Calculated properties

yttrium monophosphide [Fm-3m] by DFT-PBEsol → Poisson's ratio (Voigt–Reuss–Hill average) 0.224, polycrystalline longitudinal sound velocity 6.205 km s⁻¹, vt (polycrystal) 3.700 km s⁻¹, elastic Debye temperature θD 435.3 K
NaCl-type barium selenide, pressurized to 4 GPa by DFT-PBEsol → Poisson's ratio (Voigt–Reuss–Hill average) 0.304, polycrystalline longitudinal sound velocity 4.097 km s⁻¹, vt (polycrystal) 2.173 km s⁻¹, elastic Debye temperature θD 226.7 K
CsCl-type cesium bromide by PET-OMAD-S (machine-learned potential) → Poisson's ratio (Voigt–Reuss–Hill average) 0.254, polycrystalline longitudinal sound velocity 2.434 km s⁻¹, vt (polycrystal) 1.398 km s⁻¹, elastic Debye temperature θD 137.4 K; vs observed: Poisson's ratio 0.257 (polycrystal, 300 K, Hill average computed from single-crystal elastic constants), longitudinal speed of sound 2.464 km/s (CsCl structure, polycrystal, derived from elastic constants and density, VRH average), transverse speed of sound 1.413 km/s (CsCl type, single crystal, 286 K, Hill average of single-crystal constants, ultrasonic pulse), Debye temperature 148.8 K (from elastic constants, elastic constants at 4.2 K)
cubic boron arsenide [F-43m], (001) biaxial strain, ε = +1.2% by DFT-PBEsol → Poisson's ratio (Voigt–Reuss–Hill average) 0.139, polycrystalline longitudinal sound velocity 7.614 km s⁻¹, vt (polycrystal) 4.930 km s⁻¹, elastic Debye temperature θD 669.8 K; vs observed: unstrained BAs (F-43m): Debye temperature 668 K (single crystal, calorimetric, low-temperature heat capacity); unstrained BAs (cubic, F-43m): Poisson's ratio 0.22
antifluorite potassium selenide by DFT (r2SCAN) → Poisson's ratio (Voigt–Reuss–Hill average) 0.291, polycrystalline longitudinal sound velocity 3.559 km s⁻¹, vt (polycrystal) 1.931 km s⁻¹, elastic Debye temperature θD 191.1 K
potassium iodide [Fm-3m] by DFT (LDA) → Poisson's ratio (Voigt–Reuss–Hill average) 0.302, polycrystalline longitudinal sound velocity 2.732 km s⁻¹, vt (polycrystal) 1.455 km s⁻¹, elastic Debye temperature θD 142.1 K; vs observed: Poisson's ratio 0.282 (298 K, adiabatic, Hill average of single-crystal elastic constants, ultrasonic), longitudinal speed of sound 2.496 km/s (NaCl structure, polycrystal, derived from elastic constants and density, VRH average), transverse speed of sound 1.371 km/s (NaCl structure, polycrystal, derived from elastic constants and density, VRH average), Debye temperature 130.8 K (NaCl structure, 0 K, from elastic constants, low-temperature limit)
rock-salt ScP [Fm-3m] by PET-OMAD-S (machine-learned potential) → Poisson's ratio (Voigt–Reuss–Hill average) 0.256, polycrystalline longitudinal sound velocity 7.161 km s⁻¹, vt (polycrystal) 4.102 km s⁻¹, elastic Debye temperature θD 517.2 K
hawleyite (cadmium(II) sulfide) by DFT-PBEsol → Poisson's ratio (Voigt–Reuss–Hill average) 0.370, polycrystalline longitudinal sound velocity 4.185 km s⁻¹, vt (polycrystal) 1.903 km s⁻¹, elastic Debye temperature θD 218.9 K; vs observed: CdS (P63mc): Poisson's ratio 0.38; CdS (hexagonal, point group 6mm, P63mc): transverse speed of sound 1800 m/s, or 1.8 km/s (single crystal, shear mode); CdS (wurtzite, P63mc): longitudinal speed of sound 4.24 km/s, Debye temperature 220 K
alpha-tin [Fd-3m], pressurized to 2 GPa by DFT-PBEsol → Poisson's ratio (Voigt–Reuss–Hill average) 0.314, polycrystalline longitudinal sound velocity 3.700 km s⁻¹, vt (polycrystal) 1.927 km s⁻¹, elastic Debye temperature θD 199.1 K; vs observed: Sn (I41/amd) at ambient pressure: transverse speed of sound 1.67 km/s (293 K, isotropic solid); Sn (beta (white tin), I41/amd) at ambient pressure: Poisson's ratio 0.33; Sn (gray, Fd-3m) at ambient pressure: Debye temperature 210 K; Sn (phase not stated) at ambient pressure: longitudinal speed of sound 3.32 km/s (plate (bulk) velocity)
K2Pt [Fm-3m] by DFT-PBEsol → Poisson's ratio (Voigt–Reuss–Hill average) 0.298, polycrystalline longitudinal sound velocity 2.513 km s⁻¹, vt (polycrystal) 1.347 km s⁻¹, elastic Debye temperature θD 137.0 K
LuNi2 Laves phase [Fd-3m] by DFT-PBEsol → Poisson's ratio (Voigt–Reuss–Hill average) 0.318, polycrystalline longitudinal sound velocity 4.430 km s⁻¹, vt (polycrystal) 2.289 km s⁻¹, elastic Debye temperature θD 315.7 K; vs observed: LuNi2 (F-43m): Debye temperature 278 K (polycrystal, calorimetric, Cp/T against T² below 4 K)
rock-salt calcium sulphide [Fm-3m] by DFT-PBE → Poisson's ratio (Voigt–Reuss–Hill average) 0.220, polycrystalline longitudinal sound velocity 6.529 km s⁻¹, vt (polycrystal) 3.914 km s⁻¹, elastic Debye temperature θD 451.5 K
AlBN2 [P3m1], uniaxial strain ε = -2.25% along [1-100] by DFT-PBEsol → Poisson's ratio (Voigt–Reuss–Hill average) 0.265, polycrystalline longitudinal sound velocity 11.66 km s⁻¹, vt (polycrystal) 6.596 km s⁻¹, elastic Debye temperature θD 1087 K
calcium fluoride [Fm-3m] by DFT-PBEsol → Poisson's ratio (Voigt–Reuss–Hill average) 0.291, polycrystalline longitudinal sound velocity 6.629 km s⁻¹, vt (polycrystal) 3.599 km s⁻¹, elastic Debye temperature θD 505.1 K; vs observed: Poisson's ratio 0.28 (single crystal, typical value), longitudinal speed of sound 6800 m/s, or 6.8 km/s, transverse speed of sound 3.64 km/s (isotropic average), Debye temperature 474 K (representative value)
zinc-blende cadmium selenide [F-43m] by DFT-PBEsol → Poisson's ratio (Voigt–Reuss–Hill average) 0.366, polycrystalline longitudinal sound velocity 3.594 km s⁻¹, vt (polycrystal) 1.653 km s⁻¹, elastic Debye temperature θD 182.1 K; vs observed: CdSe (P63mc): Poisson's ratio 0.37, longitudinal speed of sound 3.86 km/s (single crystal, 300 K, piezoelectrically active mode), transverse speed of sound 1.54 km/s (300 K), Debye temperature 181 K
barium metal [Im-3m] by DFT-PBEsol → Poisson's ratio (Voigt–Reuss–Hill average) 0.221; vs observed: Poisson's ratio 0.28 (bcc)
zinc-blende gallium(III) arsenide, (111) biaxial strain, ε = -3% by DFT-PBEsol → Poisson's ratio (Voigt–Reuss–Hill average) 0.279, polycrystalline longitudinal sound velocity 5.105 km s⁻¹, vt (polycrystal) 2.829 km s⁻¹, elastic Debye temperature θD 336.5 K; vs observed: unstrained GaAs (F-43m): Poisson's ratio 0.244 (isotropic average of measured elastic constants), longitudinal speed of sound 5.12 km/s, transverse speed of sound 3.35 km/s (300 K), Debye temperature 344 K (0 K)
zinc-blende Si0.5Ge0.5, (001) biaxial strain, ε = -0.5% by DFT-PBEsol → Poisson's ratio (Voigt–Reuss–Hill average) 0.219, polycrystalline longitudinal sound velocity 6.360 km s⁻¹, vt (polycrystal) 3.815 km s⁻¹, elastic Debye temperature θD 454.7 K
antifluorite lithia by DFT-PBEsol → Poisson's ratio (Voigt–Reuss–Hill average) 0.166, polycrystalline longitudinal sound velocity 9.380 km s⁻¹, vt (polycrystal) 5.937 km s⁻¹, elastic Debye temperature θD 970.8 K
rock-salt scandium mononitride [Fm-3m] by DFT (LDA) → Poisson's ratio (Voigt–Reuss–Hill average) 0.195, polycrystalline longitudinal sound velocity 10.16 km s⁻¹, vt (polycrystal) 6.256 km s⁻¹, elastic Debye temperature θD 926.6 K; vs observed: Debye temperature 721 K
rock-salt barium monoxide [Fm-3m], pressurized to 3 GPa by DFT (LDA) → Poisson's ratio (Voigt–Reuss–Hill average) 0.314, polycrystalline longitudinal sound velocity 4.923 km s⁻¹, vt (polycrystal) 2.566 km s⁻¹, elastic Debye temperature θD 316.6 K; vs observed: BaO (rock salt, Fm-3m) at ambient pressure: Poisson's ratio 0.297 (298 K, adiabatic, Hill average of single-crystal constants, ultrasonic pulse), longitudinal speed of sound 4.523 km/s (298 K, adiabatic, Hill average of single-crystal constants, ultrasonic pulse), transverse speed of sound 2.476 km/s (296 K, adiabatic, Hill average of single-crystal constants, ultrasonic pulse), Debye temperature 370 K (calorimetric, from very high temperature heat capacity)
carbon [Fd-3m], pressurized to 3 GPa by DFT-PBEsol → Poisson's ratio (Voigt–Reuss–Hill average) 0.084, polycrystalline longitudinal sound velocity 18.11 km s⁻¹, vt (polycrystal) 12.21 km s⁻¹, elastic Debye temperature θD 2236 K; vs observed: C (diamond, Fd-3m) at ambient pressure: Poisson's ratio 0.07 (298 K), longitudinal speed of sound 18000 m/s, or 18 km/s, transverse speed of sound 12.3 km/s (derived from measured elastic constants), Debye temperature 2230 K (limit as T approaches 0 K)
Mo3Ti [Pm-3n] by DFT (r2SCAN) → Poisson's ratio (Voigt–Reuss–Hill average) 0.356, polycrystalline longitudinal sound velocity 6.038 km s⁻¹, vt (polycrystal) 2.855 km s⁻¹, elastic Debye temperature θD 380.8 K
WTaGe2Si2 [P4mm] by DFT-PBEsol → Poisson's ratio (Voigt–Reuss–Hill average) 0.180, polycrystalline longitudinal sound velocity 6.134 km s⁻¹, vt (polycrystal) 3.832 km s⁻¹, elastic Debye temperature θD 514.3 K
rock-salt thallous chloride [Fm-3m] by DFT-PBE → Poisson's ratio (Voigt–Reuss–Hill average) 0.327; vs observed: TlCl (CsCl type, Pm-3m): Poisson's ratio 0.33 (300 K, Hill average from single-crystal constants, ultrasonic pulse)
B1 magnesia by DFT-PBEsol → Poisson's ratio (Voigt–Reuss–Hill average) 0.187, polycrystalline longitudinal sound velocity 9.612 km s⁻¹, vt (polycrystal) 5.964 km s⁻¹, elastic Debye temperature θD 930.1 K; vs observed: Poisson's ratio 0.18 (298 K), longitudinal speed of sound 9.708 km/s (rock salt, 298 K, Hill average from single-crystal constants, ultrasonic pulse), transverse speed of sound 6.051 km/s (rock salt, 298 K, Hill average from single-crystal constants, ultrasonic pulse), Debye temperature 946 K (periclase, single crystal)
cubic BaF2 [Fm-3m] by DFT-PBEsol → Poisson's ratio (Voigt–Reuss–Hill average) 0.317, polycrystalline longitudinal sound velocity 4.389 km s⁻¹, vt (polycrystal) 2.271 km s⁻¹, elastic Debye temperature θD 282.6 K; vs observed: Poisson's ratio 0.303 (fluorite, single crystal, 295 K, Hill average of single-crystal constants, ultrasonic pulse), longitudinal speed of sound 4.342 km/s (fluorite, 298 K, Hill average, pulse superposition), transverse speed of sound 2.284 km/s (fluorite, 298 K, Hill average, pulse superposition), Debye temperature 280.8 K (fluorite, single crystal, 298 K, from elastic constants, from Hill average velocities, ultrasonic pulse)
rock-salt RbH [Fm-3m] by DFT-PBEsol → Poisson's ratio (Voigt–Reuss–Hill average) 0.206, polycrystalline longitudinal sound velocity 2.993 km s⁻¹, vt (polycrystal) 1.821 km s⁻¹, elastic Debye temperature θD 202.1 K
half-Heusler ZrNiSn [F-43m] by PET-OMAD-S (machine-learned potential) → Poisson's ratio (Voigt–Reuss–Hill average) 0.266, polycrystalline longitudinal sound velocity 5.228 km s⁻¹, vt (polycrystal) 2.953 km s⁻¹, elastic Debye temperature θD 369.0 K; vs observed: Poisson's ratio 0.262 (half-Heusler, polycrystal, RUS), Debye temperature 398 K (from elastic constants, speeds of sound)
MoRu2Al [Fm-3m] by DFT (LDA) → Poisson's ratio (Voigt–Reuss–Hill average) 0.342, polycrystalline longitudinal sound velocity 6.434 km s⁻¹, vt (polycrystal) 3.152 km s⁻¹, elastic Debye temperature θD 441.5 K
PdAsS [P213] by DFT-PBEsol → Poisson's ratio (Voigt–Reuss–Hill average) 0.340, polycrystalline longitudinal sound velocity 5.139 km s⁻¹, vt (polycrystal) 2.530 km s⁻¹, elastic Debye temperature θD 326.8 K
NbTiMo2 [Cmmm] by DFT-PBEsol → Poisson's ratio (Voigt–Reuss–Hill average) 0.352, polycrystalline longitudinal sound velocity 5.872 km s⁻¹, vt (polycrystal) 2.802 km s⁻¹, elastic Debye temperature θD 373.6 K